Fe3CoPdNi (space group P3m1) / r²SCAN / calculated band gap: 0.00 eV
Mn3B (space group I-42m) / r²SCAN / calculated band gap: 0.00 eV
Nb8Au (space group I4/mmm), -2% biaxial strain in the (001) plane / HSE / calculated band gap: 0.00 eV
InAl5As4P2 (space group P3m1) / HSE / calculated band gap: 2.27 eV
NiZrO3 (space group R-3) / WC / calculated band gap: 1.07 eV
Mn4Pt2CuAg (space group C222), +1% biaxial strain in the (001) plane / HSE / calculated band gap: 0.00 eV
ZnTiCl6 (space group Fm-3m) / GGA-PBEsol / calculated band gap: 1.64 eV
C16H4I4N4 (space group P-1) / CAM-B3LYP+SOC / calculated band gap: 4.47 eV
TiCu2Zn (space group P4/mmm) / r²SCAN / calculated band gap: 0.00 eV
wurtzite GaAs (space group P63mc), -1.5% biaxial strain in the (11-20) plane / TASK / calculated band gap: 1.40 eV; vs expt.: unstrained GaAs (zincblende, F-43m): band gap = 1.43 eV
InMgSb (space group R3m), -3.6% biaxial strain in the (0001) plane / HSE / calculated band gap: 0.00 eV
Pb2B2SiO7 (space group P-421m), on the lattice of Ca2B2SiO7 / DD-r²SCANH / calculated band gap: 5.32 eV
Al2Ga2S5Se (space group C2) / HSE / calculated band gap: 2.08 eV
LiH3O2 (space group C2/m), +1.5% biaxial strain in the (001) plane / LDA / calculated band gap: 4.76 eV
PbHfSiO5 (space group C2/c) / SCAN0 / calculated band gap: 5.56 eV
YBi (space group Pm-3m) / SCAN / calculated band gap: 0.00 eV; vs expt.: YBi (Fm-3m): band gap = 0 eV (metallic, no gap)
Te (space group P3121), +1.8% shear strain between [11-20] and [1-100] / WC / calculated band gap: 0.00 eV; vs expt.: unstrained Te (P3121): band gap = 0.35 eV (300 K)
BiAsSb2S3Te3 (space group Pm) / HSE06+D3(BJ) / calculated band gap: 0.37 eV
CsNa2Bi (space group Fm-3m) / GGA-PBEsol (remark: doubtful: the gap is so narrow that the bands may be crossed or inverted) / calculated band gap: 0.09 eV
TlNbO4 (space group P2/c), on the lattice of InNbO4 / GGA-PBEsol / calculated band gap: 2.40 eV
K2NaGeOF5 (space group I4mm), +2.25% biaxial strain in the (110) plane, other dimensions held / GGA-PBEsol / calculated band gap: 3.25 eV
Li2TiF6 (space group P42/mnm), at 3 GPa / GW (G0W0@HSE06) / calculated band gap: 9.63 eV
Ti2MoSeTe5 (space group Cm) / vdW-DF-cx / calculated band gap: 0.00 eV
SrTaH7 (space group P21/m) / GGA-PBEsol / calculated band gap: 1.04 eV
LuScSi (space group I4/mmm), -3% biaxial strain in the (001) plane / r²SCAN / calculated band gap: 0.00 eV
Pt3Pd2Cu (space group P-3m1), at 3 GPa / LDA / calculated band gap: 0.00 eV
Hf2IrPtCu2Al2 (space group P-4m2), on the lattice of Ti2IrPtCu2Al2 / SG4 / calculated band gap: 0.00 eV
C4H12Br6O4Ta2 (space group P-1) / rVV10 / calculated band gap: 2.39 eV
Y2Mo2O7 (space group Fd-3m), +2% biaxial strain in the (001) plane / GGA-PBEsol / calculated band gap: 0.00 eV
Hf7P3 (space group P63mc) / rev-vdW-DF2 / calculated band gap: 0.00 eV
C6F8O4 (space group P-1), at 4.5 GPa / TPSSh / calculated band gap: 3.93 eV
OsRhPtNi (space group Pmmm) / WC / calculated band gap: 0.00 eV